First-principles data

compound, symmetry, system, method, remark, calculated bandgap energy [eV], experiment
GaAl2In3P6, "C2/m, #12", -, MS-B86bl, -, 0.00, -
ordered BaTe0.75Se0.25, "Pm-3m, #221", -, GW (G0W0@HSE06), -, 3.04, -
PdAu3, "P6_3/mmc, #194", -, vdW-DF-cx, -, 0.00, -
rhombohedral double perovskite TaBiBa2O6, -, -, MN12-L, "doubtful: the cells may differ in a second way, such as a distortion that only some of them made, so their differences needn't come from the stated change", 3.09, "TaBiBa2O6 (R-3): band gap = 3.2 eV (film, 40 nm, optical absorption)"
Nb2YLaO8, "I-4, #82", -, LAK, -, 4.54, -
SnY2CaO6, "R3, #146", +3% biaxial strain in the (10-10) plane, optB86b-vdW, -, 3.46, -
Ti2Se3, R-3c, "+1% biaxial strain in the (0001) plane, other dimensions held", HSE06, doubtful, 0.97, -
VCoSi, F-43m, "+2.4% biaxial strain in the (001) plane, other dimensions held", DD-RSH-CAM, -, 1.16, -
MgSr2BN3, "P4/mmm, #123", -, PBEsol, -, 0.63, -
ZnLiRbO2, "C2/m, #12", -, PBE0, -, 4.58, -
ordered SrAuAs0.75P0.25, "Imm2, #44", "-1.5% biaxial strain in the (001) plane, other dimensions held", PBE0, -, 1.27, -
HgZnS2, Pna21, "+2% biaxial strain in the (001) plane, other dimensions held", HLE16, -, 1.82, -
HfTiGe2O8, Cmm2, -, mBEEF, -, 2.33, -
OsThH6, "R-3m, #166", +2% biaxial strain in the (10-10) plane, HSE12, -, 3.54, -
MoAlB MAB phase, Cmcm, -, HSE06, -, 0.00, "band gap = 0 eV (metallic, no gap)"
Au3RhV4, "I4/mmm, #139", on the lattice of Ta4RhAu3, HSE06, -, 0.00, -
cubic HgTe, "F-43m, #216", at 6 GPa, HSE06, -, 0.29, "HgTe (F-43m) at ambient pressure: band gap = 0 eV (a semimetal, at an unstated temperature)"
In2Ba3O6, "I4/mmm, #139", +2% uniaxial strain along [110], r2SCAN50, -, 5.04, "unstrained In2Ba3O6 (tetragonal, I4/mmm): band gap = 2.8 eV (powder)"
ordered AcLuTe2.5S0.5, "Cm, #8", -0.8% biaxial strain in the (010) plane, HSE06, -, 0.69, -
wolframite NbInO4, -, at 4 GPa, HSE06, -, 4.97, -
CsRb3S2, P-4m2, on the lattice of CsRb3Se2, HSE06, -, 2.58, -
Y2C electride, R-3m, +0.8% biaxial strain in the (0001) plane, HSE12s, -, 0.00, "unstrained Y2C (R-3m): band gap = 0 eV (metallic, no gap)"
AlSiP, "R3m, #160", "+2.25% biaxial strain in the (11-20) plane, other dimensions held", PBEsol0, -, 2.29, -
ordered In0.6Al0.4P0.4Sb0.6, "R3m, #160", on the lattice of Ga3Al2P2Sb3, HSE06, -, 0.00, -